First-principles data

With HSE06, we obtain for CaCd2Sb2 (space group P-3m1) a calculated band gap of 0.76 eV.
With HSE06, we obtain for CsAu (space group Fm-3m, cubic) a calculated band gap of 2.64 eV. In experiments on CsAu (Pm-3m), the optical gap is 2.6 eV (optical absorption).
Calculations on LiSb3O4I2 (space group P1, triclinic) with HSE06 yield a calculated band gap of 2.87 eV.
With r²SCAN, we obtain for TiNbPS (space group P3m1) a calculated band gap of 0.00 eV.
Calculations on hexagonal ZrO with HSE06 yield a calculated band gap of 0.00 eV.
Calculations on CsNa2CuO2 (space group I4/mmm, tetragonal) with DD-r2SCANH with spin-orbit coupling yield a calculated band gap of 4.70 eV.
With r²SCAN, we obtain for bromargyrite (AgBr) a calculated band gap of 1.28 eV. As measured, it has a band gap of 2.68 eV.
With LAK, we obtain for LiMg4AlP4 (space group C2/m, monoclinic) a calculated band gap of 1.32 eV.
Calculations on NaTa(BO3)2 (space group R-3, rhombohedral) with DD-r2SCANH with spin-orbit coupling yield a calculated band gap of 7.37 eV.
Calculations on MgGaCl3 (space group Pm-3m, cubic) with HSE06 yield a calculated band gap of 4.92 eV.
With HSE06, we obtain for TlCa2SbSe4 (space group Cmmm, orthorhombic) a calculated band gap of 0.23 eV.
With DD-r2SCANH, we obtain for Li6TiSi2O9 (space group Cmc21) a calculated band gap of 7.62 eV.